Computed values

With hybrid DFT (HSE06), we obtain for rhombohedral ordered AlAs0.6Sb0.4 in R3m, #160 (on the lattice of Ga5As3Sb2) a calculated direct gap Eg,dir of 1.371 eV. Calculations on trigonal La4Sc2O9 in P-3m1, #164 (on the lattice of La4Y2O9) with DFT (LDA) yield a calculated direct gap Eg,dir of 2.862 eV. Calculations on orthorhombic MgB2C2 in Pnnm, #58 (+3.6% shear strain between [010] and [001]) with SCAN0 yield a calculated direct gap Eg,dir of 3.500 eV. With hybrid DFT (HSE06), we obtain for cubic BNbO4 in F-43m, #216 a calculated direct gap Eg,dir of 6.331 eV. Calculations on rhombohedral InGa6P5As2 in R3m, #160 (-2.25% uniaxial strain along [11-20]) with hybrid DFT (HSE06) yield a calculated direct gap Eg,dir of 1.179 eV, an elastic strain energy of 4.671 meV atom⁻¹ and an axial stress under uniaxial loading (tensile positive) of -3.079 GPa. Calculations on trigonal Sn2SiS2Se4 in P3m1, #156 (at 2 GPa) with HISS yield a calculated direct gap Eg,dir of 1.691 eV. With hybrid DFT (HSE06), we obtain for monoclinic ScGaAl2N4 in Cm, #8 (-1% uniaxial strain along [001]) a calculated direct gap Eg,dir of 4.635 eV. As measured, GeO2 (rutile, P42/mnm) has a band gap of 4.68 eV (10 K, optical absorption). With hybrid DFT (HSE06), we obtain for α-cristobalite GeO2 in P41212 a calculated direct gap Eg,dir of 5.449 eV. With TASK, we obtain for tetragonal Al6As5Sb in P-4m2, #115 a calculated direct gap Eg,dir of 2.041 eV. Experimentally, Al0.2Ga0.8N (alloy, wurtzite, P63mc) has a band gap of 3.88 eV (film, 295 K, optical transmission). Calculations on tetragonal ordered Al0.2Ga0.8N in I4/m, #87 with rev-vdW-DF2 yield a calculated direct gap Eg,dir of 1.293 eV. Measurements on Cd0.5Zn0.5S0.5Se0.5 (wurtzite, P63mc) find a band gap of 2.43 eV (film, 300 K, optical transmission). Calculations on tetragonal CdZnSSe in P-4m2, #115 with hybrid DFT (HSE06) yield a calculated direct gap Eg,dir of 2.074 eV. With hybrid DFT (HSE06), we obtain for monoclinic ordered Ga0.5Al0.5N in Cm, #8 (+2.25% uniaxial strain along [100], other dimensions held) a calculated direct gap Eg,dir of 4.073 eV. With WC, we obtain for tetragonal K2GeCl6 in I4/m, #87 a calculated direct gap Eg,dir of 1.959 eV. With r2SCAN+D3(BJ), we obtain for SbF3 in Cmcm a calculated direct gap Eg,dir of 4.400 eV. Calculations on MgGa4O7 in C2/c (at 1.5 GPa) with hybrid DFT (HSE06) yield a calculated direct gap Eg,dir of 4.568 eV. With HSE12s, we obtain for monoclinic Mg3Zn3S2Se4 in Cm, #8 (on the lattice of Cd3Zn3S2Se4) a calculated direct gap Eg,dir of 2.948 eV. With hybrid DFT (HSE06), we obtain for CaRhO6Br in P312 (on the lattice of CaRhO6I) a calculated direct gap Eg,dir of 1.868 eV. With BEEF-vdW, we obtain for spinel cadmium aluminum oxide a calculated direct gap Eg,dir of 2.789 eV. As measured, ZnO (P63mc) has a band gap of 3.37 eV (300 K). Calculations on trigonal zinc(II) oxide (ZnO) in P3m1, #156 with GW (G0W0@HSE06) yield a calculated direct gap Eg,dir of 3.060 eV. With r2SCAN+D3(BJ)-ATM, we obtain for monoclinic YAgO2 in C2/m, #12 a calculated direct gap Eg,dir of 3.519 eV. With hybrid DFT (HSE06), we obtain for monoclinic CsC2O2 in C2/m, #12 a calculated direct gap Eg,dir of 4.324 eV. With HISS, we obtain for trigonal KNaPH in P3m1, #156 a calculated direct gap Eg,dir of 2.522 eV, a hole effective mass mh* harmonically averaged over directions of 0.985 mₑ, a Hill shear modulus of 9.25 GPa, a VRH Young's modulus of 23.80 GPa, a stiffness matrix element C11 of 47.14 GPa and a stiffness matrix element C12 of 19.24 GPa. In experiments on unstrained GaAs (sphalerite, F-43m), the band gap is 1.42 eV (298 K). With SCAN0, we obtain for WZ gallium(III) arsenide (-1% biaxial strain in the (11-20) plane) a calculated direct gap Eg,dir of 2.159 eV. With DFT-PBEsol, we obtain for rhombohedral Ba2LaTaO6 in R-3, #148 (-3% biaxial strain in the (0001) plane) a calculated direct gap Eg,dir of 3.778 eV.